Calculated properties

| Crystal | Symmetry | System | Method | Remark | Result | lab value |
|---|---|---|---|---|---|---|
| gamma-tellurium(IV) oxide | - | +0.8% [100] uniaxial strain | HSE06@PBE | - | calculated minimum direct energy gap 4.369 eV | unstrained TeO2 (alpha-TeO2 (paratellurite), P41212): smallest direct gap 3.79 eV (powder, diffuse reflectance spectroscopy) |
| Y4Ni13C4 | #65 | - | PBE | - | volume per atom 12.9 Å^3/atom | - |
| zincblende copper monochloride | #216 | +2% [001] uniaxial strain | PBEsol | - | volume per atom 18.6 Å^3/atom | unstrained CuCl (F-43m): volume 19.90 Å³/atom (diffraction) |
| SnPbSi2Ge4 | #82 | under biaxial strain of -2% in the (001) plane | LDA | - | strain-induced change in total energy 7.580 meV atom⁻¹; average in-plane stress (σxx + σyy)/2 (tensile > 0) -2.615 GPa | - |
| LuGa2AlS6 | #146 | - | PBEsol | - | me* 0.22 m₀ | - |
| B31 nickel monosilicide | - | - | PBEsol | - | formation energy -0.57 eV per atom | formation enthalpy -89.6 kJ/mol (298 K) |
| TiZrCu | #107 | - | PBEsol | - | mass density 6.703 g/cm³; mean NN distance 2.699 Å; lattice constant a 3.051 Å; lattice parameter c 10.79 Å; average nearest-neighbor distance at the 13-coordinate Ti site 2.907 Å | - |
| carborundum | #51 | - | PET-OMAD-S (machine-learned potential) | doubtful: it relaxed to a cell whose proportions differ from the given one's by over 8% | volume per atom 10.6 Å^3/atom | SiC (R3m): volume 10.34 Å³/atom (diffraction) |